DFT results

crystal	symmetry	system	method	remark	result	observed
monoclinic In2Nb5	C2/m, No. 12	(100) slab, 9.9-Å-thick slab	HISS	doubtful: it includes the strain energy of another functional's geometry	specific surface energy 2.24 J m-2	-
TaSn2S4Se2	C2/m	neutral Se interstitial, 27-atom cell	HSE06+D3(BJ)	-	DOS near EF (about ±0.4 eV) 0.183 states/eV per atom	-
monoclinic Sb2AsS2	C2/m, No. 12	Ni substitutional on Sb (3-fold site), 1 in every 12 substituted	r2SCAN+rVV10	-	total spin moment ms of the cell 1.003 Bohr magnetons; largest atomic spin magnetic moment 0.640 Bohr magnetons	-
tetragonal Ag2RhZr	I4/mmm, No. 139	(100) slab, 7.6-Å-thick slab	r2SCAN meta-GGA	-	calculated band-gap energy 0.00 eV	-
chalcopyrite-type zinc tin antimonide	-	-	HSE06 hybrid DFT	-	calculated widest gap in the density of states around EF 0.544 eV; calculated E_LUMO − E_HOMO 0.544 eV	band gap 0.4 eV
tetragonal NiCuSrP2	I-4m2, No. 119	Ag substitutional on Ni, 1 in every 5 substituted	r2SCAN+rVV10	-	DOS near EF (about ±0.4 eV) 0.267 states/eV per atom	-
cubic zirconium trialuminide	-	neutral Zr-on-Al antisite defect, 32-site supercell	N12	-	DOS near EF (about ±0.4 eV) 0.422 states/eV per atom	-
tetragonal SnNb14Ta	P4/mmm, No. 123	neutral Nb monovacancy (site 1 of 5), 32-site supercell	DFT (PBEsol)	-	DOS near EF (about ±0.4 eV) 1.134 states/eV per atom	-